Computed values

When LuCuO3 in No. 167 is calculated with PBEsol, the calculated band gap is 0.0 eV. We ran vdW-DF-cx on La2InSi2 in No. 12 (in the unit cell of La2CdSi2) and found that its density of states within about 0.2 eV of the Fermi level is 0.474 states/eV per atom. When Ti2NbVSi4 in No. 47 (-4.5% (010) biaxial strain) is calculated with r2SCAN, the longest distance from Si to its first shell of neighbours is 2.932 Å and the strain normal to the (010) plane is 4.033 %. When ZrCrGe in No. 139 is calculated with MACE-MPA-0 (machine-learned potential) (remark: not the ground state), the formation energy is -0.5 eV per atom. When GdS2 (P21/c) is measured, a = 7.926 Å (diffraction, on the paper's own axes). When GdS2 (phase not stated) is measured, the density is 5.98 g/cm³ (x-ray). When gadolinium disulfide in No. 14 is calculated with PBEsol, the lattice constant a is 7.865 Å, the lattice constant b is 3.879 Å, the lattice constant c is 7.764 Å, the density is 6.207 g/cm³, the mean distance to the nearest neighbour is 2.554 Å and the β of the conventional cell is 90.02 °. We ran AK13 on Pb3HgSnS5 in No. 160 and found that its electron effective mass is 0.51 electron masses. We ran r2SCAN+rVV10 on cubic perovskite lead metastannate in No. 221 (remark: doubtful) and found that its hole mass (harmonic mean over directions) is 1.413 m_e. When Hf2SnS4Se2 in No. 156 (at 2 GPa) is calculated with rev-vdW-DF2, the hole mass (harmonic mean over directions) is 0.309 m_e. When ordered ZnSe0.25S0.25Te0.5 in No. 39 is calculated with PBEsol, the shear modulus (Hill average) is 27.39 GPa, the Young's modulus (Hill average) is 71.31 GPa, the Poisson's ratio (Hill average) is 0.302, the longitudinal speed of sound in a polycrystal is 4.226 km/s and the transverse speed of sound in a polycrystal is 2.252 km/s. We ran SOGGA on CoSc2O in No. 166 and found that its density of states within about 0.2 eV of the Fermi level is 0.675 states/eV per atom and its mean Fermi velocity is 3.142 10⁵ m/s. We ran PBEsol on Mo4IrRhCu2 in No. 123 and found that its volume is 14 Å³ per atom. When Mn2MoSeTe5 in No. 8 is calculated with PET-OMat-S (machine-learned potential) (remark: doubtful: it includes the strain energy of another functional's geometry), the formation energy is -0.2 eV per atom. Measurements on C7H3F2N (P21/m) at ambient pressure find a volume of 11.80 Å³/atom (172 K, diffraction). When C7H3F2N in No. 11 (at 1 GPa) is calculated with r2SCAN+D3(BJ), the volume is 11 Å³ per atom. When Zr2CoPtCu2Sn2 in No. 115 is calculated with MACE-MPA-0 (machine-learned potential) (remark: without LO-TO splitting), the highest zone-center phonon is 209 cm⁻¹. When MgCd5Te6 in P3m1 is calculated with HSE06, the calculated band gap is 1.7 eV. When Ag3Mn3VS8 in R-3m is calculated with PBEsol, the elastic constant C13 is 60.02 GPa, the elastic constant C33 is 108.5 GPa, the elastic constant C44 is 5.29 GPa, the largest spin moment on one atom is 3.219 μB and the Poisson's ratio (Hill average) is 0.393. We ran r2SCAN on TiZrO4 in C2/m and found that its hole mass (harmonic mean over directions) is 2.684 m_e and its median energy of the optical transitions is 7.363 eV. When VSe3 in No. 63 (at 1 GPa) is calculated with r2SCAN+D3(BJ), the volume is 19 Å³ per atom. We ran r2SCAN on Ca2TaO3 in Immm and found that its longest distance from Ca to its first shell of neighbours is 2.373 Å. When Nb3Mn5Co3Zn in No. 156 is calculated with OFR2, the magnetic moment is 0.2 μB per atom. When ordered Hf0.5Zr0.5IrCoPb in No. 115 is calculated with MACE-MPA-0 (machine-learned potential), the volume is 17 Å³ per atom. We ran MS-PBEl on TiNi3 in No. 59 (remark: doubtful: the average over energy may be far from the value at the Fermi level itself, and can even change the other way) and found that its density of states within about 0.2 eV of the Fermi level is 0.479 states/eV per atom. We ran PBEsol+DMFT on ZrFe2Ge in Fm-3m and found that its calculated band gap is 0.0 eV. We ran PET-OMat-S (machine-learned potential) on Ta4CuAgGa2 in No. 6 and found that its formation energy is 0.0 eV per atom.